Calculated properties

We ran r2SCAN meta-GGA on hexagonal N2TaZr in P-62m, No. 189 (on the lattice of TaNbN2) and found that its DOS near EF (about ±0.4 eV) is 0.454 states/eV per atom.
We ran DFT (PBEsol) on tetragonal GaS4SrTl in P4/nbm, No. 125 and found that its E_f is -0.89 eV/atom.
We ran SevenNet-0 (machine-learned potential) on rhombohedral Cu5Pb in R32, No. 155 (remark: without LO-TO splitting) and found that its ω_max(Γ) is 200 cm-1.
We ran rVV10 on monoclinic Ga2Te3 in C2/m, No. 12 and found that its E_f is -0.19 eV/atom. When Ga2Te3 (α, F-43m) is measured, the formation enthalpy is -239 kJ/mol.
When rhombohedral Ni3O2Se4 in R3, No. 146 is calculated with rVV10, the crystal density is 5.545 g/cm3, the average nearest-neighbor distance ⟨dNN⟩ is 2.087 angstrom, the a-axis length is 6.284 angstrom, the lattice parameter c is 13.76 angstrom, the average distance d_avg from O to the 3 nearest atoms is 1.836 angstrom and the average distance d_avg from Se to the 3 nearest atoms is 2.493 angstrom.
We ran PET-OMat-S (machine-learned potential) on L12 MnPt3 in Pm-3m, No. 221 and found that its volume per atom is 15.1 Å3/atom. As measured, MnPt3 (Pm-3m) has a volume of 14.80 Å³/atom (diffraction).
When rhombohedral AsCa2PS6 in R3, No. 146 is calculated with SG4, the CBM effective mass is 0.85 m_e.
We ran rMS-RPBEl on tetragonal AgCuMnS4Sb in I-4, No. 82 and found that its calculated energy band gap is 0.00 eV.
We ran r2SCAN meta-GGA on rhombohedral Mn3Mo2Si in R-3m, No. 166 (on the lattice of Nb2Mn3Si) and found that its magnetic moment per atom is 1.02 μ_B/atom.
When tetragonal CsMg2P2Rb in P4mm, No. 99 is calculated with r2SCAN meta-GGA, the mean clamped-ion dielectric constant is 5.613 and the static refractive index n(0) averaged over directions is 2.369.
We ran PET-OMat-S (machine-learned potential) on monoclinic MgO3Sn in P21/m, No. 11 (-1.6% uniaxial strain along [010]) and found that its elastic strain energy is 2.152 meV/atom and its uniaxial normal stress (compression negative) is -3.192 GPa.
When W2CSi in Imm2 is calculated with HSE06 hybrid DFT, the calculated energy band gap is 0.00 eV.
When monoclinic CdO3Sn in P21/m, No. 11 is calculated with MACE-MPA-0 (machine-learned potential), the GH is 27.62 GPa, the isotropic Young's modulus in the Voigt–Reuss–Hill (VRH) scheme is 75.58 GPa, the ν (Hill average) is 0.368, the speed of sound (longitudinal, polycrystalline) is 4.726 km s⁻¹, the polycrystalline transverse sound velocity is 2.158 km s⁻¹ and the Debye temperature from elastic constants is 289.6 K. Experiment gives CdO3Sn (perovskite structure, Pnma) a longitudinal speed of sound of 6.33 km/s (polycrystal) and a transverse speed of sound of 3.38 km/s (polycrystal).
We ran DFT (PBEsol) on orthorhombic CuRh2W in Fmmm, No. 69 (remark: doubtful: it relaxed to a cell whose proportions differ from the given one's by over 8%) and found that its DOS near EF (about ±0.4 eV) is 0.495 states/eV per atom.
We ran PBEsol+D3(BJ) on hexagonal CsF2I in P63/mmc, No. 194 and found that its elastic stiffness constant C44 is -1.93 GPa.
When tetragonal HgNaPS4 in I-4, No. 82 is calculated with r2SCAN meta-GGA, the volume per atom is 26.8 Å3/atom.
When rhombohedral Ga3TiZn3 in R-3m, No. 166 is calculated with WC, the DOS near EF (about ±0.2 eV) is 0.315 states/eV per atom.
When In5Ga2P7 in R3m is calculated with PET-OMAD-S (machine-learned potential), the volume per atom is 23.9 Å3/atom.
When Ti4C3Si in Pmm2 is calculated with SevenNet-l3i5 (machine-learned potential) (remark: doubtful: it relaxed to a cell whose proportions differ from the given one's by over 8%), the bulk elastic modulus is 145 GPa.
We ran r2SCAN+D3(BJ)+SOC on hexagonal NbS2Se2W in P-6m2, No. 187 and found that its DOS near EF (about ±0.2 eV) is 0.431 states/eV per atom.
We ran HISS on monoclinic As2Be2GeSb2Sn in C2, No. 5 and found that its volume per atom is 23.4 Å3/atom.
When YSc3InN5 in Imm2 is calculated with DFT (PBEsol), the E_f is -1.53 eV/atom.
We ran AFQMC on c-BN and found that its atomisation energy per atom is 6.786 eV/atom. Experimentally, it has a cohesive energy of 6.5 eV per atom (cubic, corrected for zero-point energy).
We ran DFT (PBEsol) on orthorhombic Ba2Ge5Pd2Si in Amm2, No. 38 and found that its a-axis length is 6.384 angstrom, its unit-cell parameter b is 6.395 angstrom, its lattice parameter c is 10.18 angstrom, its crystal density is 7.022 g/cm3, its average nearest-neighbor distance ⟨dNN⟩ is 2.678 angstrom and its shortest bond length from Pd to its first coordination sphere is 2.464 angstrom.